Simulation summary

With HSE06 hybrid DFT, we obtain for YPd5Sb (P4/mmm) a calculated band gap of 0.00 eV.
With DFT (PBEsol), we obtain for Zr2Si3C4Ge (I-4m2) a density of states within about 0.2 eV of the Fermi level of 0.167 states/eV per atom.
With r2SCAN+rVV10, we obtain for BaFeSO6 (P312) (remark: doubtful) a mean electron effective mass of 3.24 electron masses.
With DFT (PBEsol), we obtain for ScZrRhCu (F-43m) (+2.25% isotropic strain within the (001) plane) a density of states within about 0.2 eV of the Fermi level of 0.760 states/eV per atom, a mean Fermi velocity of 3.810 10⁵ m/s, an energy relative to the unstrained cell of 7.411 meV/atom and a mean in-plane stress, positive in tension of 3.126 GPa.
With DFT (PBEsol), we obtain for Ta3NbN4O4 (Cm) a transverse speed of sound in a polycrystal of 3.031 km/s and an elastic Debye temperature of 428.0 K.
Calculations on beta-bismuth tetratitanate (+1% isotropic strain within the (001) plane) with PET-OMat-S (machine-learned potential) (remark: without LO-TO splitting) yield a highest zone-center phonon frequency of 849 cm⁻¹.
With DFT (PBEsol), we obtain for Ag2CoAl3 (P4/mmm) (in the unit cell of Ir2CoAl3) a lowest optical phonon at the zone centre (negative if imaginary) of 102.6 cm⁻¹.
Calculations on Sr5CdO6 (C2/m) with mBEEF yield a volume of 16.8 Å³ per atom.
With LDA (VWN), we obtain for Er3InN (Pm-3m) a net magnetic moment of 1.57 μB per atom.
With DFT (PBEsol), we obtain for Al2PAs (P3m1) (-1.5% uniaxial strain along [0001]) (remark: without LO-TO splitting) a highest zone-center phonon frequency of 423 cm⁻¹.
Calculations on dicalcium cuprate (Immm) with PET-MAD-S 1.6 (machine-learned potential) (remark: without LO-TO splitting) yield a highest zone-center phonon frequency of 655 cm⁻¹. When it is measured, the highest zone-centre phonon is 670 cm⁻¹ (powder, FTIR transmission).
With evGW0@r2SCAN, we obtain for AuGeAs (R3m) (in the unit cell of AuSiAs) a calculated smallest direct gap of 1.914 eV.